Simulation summary

Calculations on GaAlO3 (Pmn21) with hybrid DFT (HSE06) yield a computed VBM–CBM gap of 4.35 eV. When GaAlO3 (alloy, R-3c) is measured, the band gap is 6.45 eV (film, XPS energy-loss onset).
With rVV10, we obtain for PtSeSO8 (Cm) (+1.6% biaxial strain in the (010) plane, other dimensions held) a lowest zone-centre optic mode frequency (negative when imaginary) of 70.42 cm-1.
Calculations on V2Nb3N5 (P-6m2, #187) with DFT (PBEsol) yield a lowest zone-centre optic mode frequency (negative when imaginary) of 124.7 cm-1.
With SevenNet-0 (machine-learned potential), we obtain for Y3Ru2Ni (P4/mmm, #123) (under biaxial strain of -1% in the (110) plane) a V/N of 19.7 Å³/atom.
With PET-OMat-S (machine-learned potential), we obtain for NbCoNiSi2 (I-4m2, #119) a V/N of 12.9 Å³/atom.
Calculations on In3AlBi4 (Pm) with DFT (r2SCAN) (remark: without LO-TO splitting) yield a highest optical phonon frequency at Γ of 267 cm-1.
Calculations on BeMgZn2S4 (P-42m) with DFT (r2SCAN) yield a ΔHf of -1.19 eV atom⁻¹.
With hybrid DFT (HSE06), we obtain for TiVInC (P-6m2, #187) a V/N of 14.0 Å³/atom.
Calculations on TiAlSb (P4/nmm, #129) with DFT (PBEsol) yield a ΔHf of -0.32 eV atom⁻¹.
Calculations on ZrCuIn (P63/mmc) with DFT (PBEsol) yield a ΔHf of -0.27 eV atom⁻¹.
Calculations on TaCoIr2 (I-4m2, #119) with DFT (PBEsol) yield a lowest zone-centre optic mode frequency (negative when imaginary) of 117.5 cm-1.
Calculations on Zr3Sn (Pm-3m, #221) with SCAN+rVV10 yield a V/N of 21.9 Å³/atom. In experiments on Zr3Sn (Pm-3n), the volume is 22.31 Å³/atom (diffraction).
With hybrid DFT (HSE06), we obtain for SrCu2Sn2 (C2/m, #12) (uniaxial [001] strain of -1%) a mean density of states in a window of roughly ±0.2 eV centred on EF of 0.321 states/eV per atom, a total energy per atom referenced to zero strain of 1.034 meV/atom and a uniaxial stress (+ tensile, − compressive) of -1.176 GPa.
Calculations on LuIrF6 (R-3, #148) with DFT (PBEsol) yield an elastic stiffness coefficient c33 of 41.55 GPa, an elastic stiffness coefficient c44 of 30.71 GPa, a Poisson's ratio (Voigt–Reuss–Hill average) of -0.033, a longitudinal wave velocity of the polycrystalline aggregate of 2.252 km/s, a vt (polycrystal) of 1.617 km/s and a Debye temperature from elastic constants of 208.4 K.
Calculations on CdAlSbSe (R3m, #160) with DFT (r2SCAN) yield a CBM effective mass of 0.12 m_e.
With DFT (PBEsol), we obtain for Ir5LiAl4 (P4/mmm, #123) a ΔHf of -0.77 eV atom⁻¹.